[DFT-PBE] MnS in R-3m, -2.25% biaxial strain in the (0001) plane, other dimensions held: calculated electronic band gap = 0.46 eV
[DFT-PBEsol] ZnS in P3m1 (remark: doubtful: it includes the strain energy of another functional's geometry): formation enthalpy = -0.82 eV atom⁻¹ [experiment: ZnS (F-43m): formation enthalpy = -206 kJ/mol (298 K, thermochemical tables)]
[DFT-PBE] BVSi2 in R3m, 4 GPa: average volume per atom = 12.2 Å³ per atom
[rev-vdW-DF2] PtTeSe in P3m1: electronic DOS in a window of about ±0.2 eV centered on the Fermi energy = 0.347 states/eV per atom, mean Fermi velocity ⟨v_F⟩ = 5.062 10⁵ m/s
[DFT-PBE] Sn3N4 in I-43d (remark: doubtful: the gap is so narrow that the bands may be inverted): directional harmonic mean hole mass ⟨1/m_h*⟩⁻¹ = 1.914 m_e
[DFT-PBEsol] PbTiO3 in Amm2: average volume per atom = 12.3 Å³ per atom [experiment: PbTiO3 (P4mm): volume = 12.66 Å³/atom (90 K, diffraction)]
[MACE-MPA-0 (machine-learned potential)] Ca3BiPAs2 in P-6m2: average volume per atom = 35.9 Å³ per atom
[MACE-MPA-0 (machine-learned potential)] Be5CoO6 in Cm (remark: not the ground state): Voigt–Reuss–Hill shear modulus = 83.74 GPa, VRH Young's modulus = 214.9 GPa
[DFT (r2SCAN)] SrPbRu2O6 in I-42m (remark: doubtful: it includes the strain energy of another functional's geometry): formation enthalpy = -1.62 eV atom⁻¹
[PET-OMAD-S (machine-learned potential)] Ta2O5 in Cmmm, (001) biaxial strain, ε = -0.8%: strain energy = 3.239 meV/atom, average in-plane normal stress (+ tensile, − compressive) = -4.797 GPa
[r²SCAN+rVV10] ScB2N3 in Cmcm: ρ_calc = 3.271 g/cm3, mean nearest-neighbour distance = 1.567 Å, unit-cell edge length a = 2.687 Å, unit cell dimension b = 15.66 Å, cell length c = 5.239 Å, mean Sc-site bond distance (CN = 3) = 2.012 Å
[DFT-PBE] GeSi3O8 in Pmmm: calculated electronic band gap = 3.95 eV
[DFT-PBEsol] Zr3NiSi4 in Pm: average volume per atom = 16.2 Å³ per atom
[PET-OMat-S+D3(BJ) (machine-learned potential)] Mo2Se3Te in P3m1, P3m1 order with 6% unlike pairs: average volume per atom = 20.8 Å³ per atom
[DFT (r2SCAN)] TiCrN2 in P3m1: electronic DOS in a window of about ±0.2 eV centered on the Fermi energy = 0.554 states/eV per atom, mean Fermi velocity ⟨v_F⟩ = 3.568 10⁵ m/s, spin polarisation near the Fermi level = 3.99 %, maximum spin magnetic moment on a single atom = 2.686 μ_B
[DFT (LDA)] W2MoNbS8 in P3m1, at 4 GPa: electronic DOS in a window of about ±0.4 eV centered on the Fermi energy = 0.190 states/eV per atom
[PBE+D3(BJ)] GeSiC2 in P-6m2, (0001) biaxial strain, ε = -0.75%: out-of-plane strain ε_⊥ for the (0001) orientation = 0.010 %
[optB86b-vdW] AlBN2 in P-6m2: formation enthalpy = -0.57 eV atom⁻¹
[DFT (r2SCAN)] GaSc5N6 in Amm2: ρ_calc = 4.001 g/cm3, mean nearest-neighbour distance = 2.093 Å, unit-cell edge length a = 4.498 Å, unit cell dimension b = 3.643 Å, cell length c = 19.18 Å, mean Sc-site bond distance (CN = 5) = 2.178 Å
[HSE06@PBE] Au2BiAsO8 in C2: calculated electronic band gap = 2.45 eV
[MACE-MPA-0 (machine-learned potential)] InGa3P2As2 in Pmm2, (001) biaxial strain, ε = +1%: average volume per atom = 23.9 Å³ per atom
[DFT-PBEsol] CdGa2S4 in Fd-3m: ρ_calc = 4.533 g/cm3, mean nearest-neighbour distance = 2.464 Å, unit-cell edge length a = 10.37 Å, mean Ga-site bond distance (CN = 6) = 2.461 Å [experiment: CdGa2S4 (defect chalcopyrite, I-4): density = 4.03 g/cm³]
[DFT-PBE] cubic ScN: Voigt–Reuss–Hill shear modulus = 155.0 GPa, VRH Young's modulus = 369.1 GPa, single-crystal elastic constant C11 = 386.7 GPa, single-crystal elastic constant C12 = 104.9 GPa, single-crystal elastic constant C44 = 165.2 GPa, Poisson's ratio (Hill) = 0.191
[LAK] In4PAs3 in Cm: formation enthalpy = -0.45 eV atom⁻¹
[PET-OMat-S (machine-learned potential)] CdZnW2O8 in P2, +3% biaxial strain in the (010) plane: strain energy = 13.54 meV/atom, average in-plane normal stress (+ tensile, − compressive) = 5.669 GPa
[DFT-PBEsol] VNbCN in P4/mmm: unit-cell edge length a = 3.007 Å, cell length c = 4.323 Å, ρ_calc = 7.219 g/cm3, mean nearest-neighbour distance = 2.126 Å, min. V–1NN distance = 2.126 Å, longest V–X distance (X = first-shell neighbor) = 2.161 Å
[PBE+D3(BJ)] AuGaSeTe in R3m: average volume per atom = 25.0 Å³ per atom
[DFT (LDA)] Tl2Al5 in C2/m: mean Tl-site bond distance (CN = 10) = 3.192 Å
[GFN1-xTB (tight binding)] B2NP in P-4m2: single-crystal elastic constant C13 = 135.2 GPa, single-crystal elastic constant C33 = 456.6 GPa, single-crystal elastic constant C44 = 220.5 GPa
[DFT-PBEsol] InSbTe3, sheet, -0.75% biaxial strain in its plane (remark: doubtful): electron affinity = 4.55 eV
[DFT-PBE] PdSe in P4_2/m: average volume per atom = 20.5 Å³ per atom [experiment: PdSe (P42/mbc): volume = 19.50 Å³/atom (153 K, diffraction)]
[MACE-MPA-0 (machine-learned potential)] CeTiO2S in P4/mmm: formation enthalpy = -2.58 eV atom⁻¹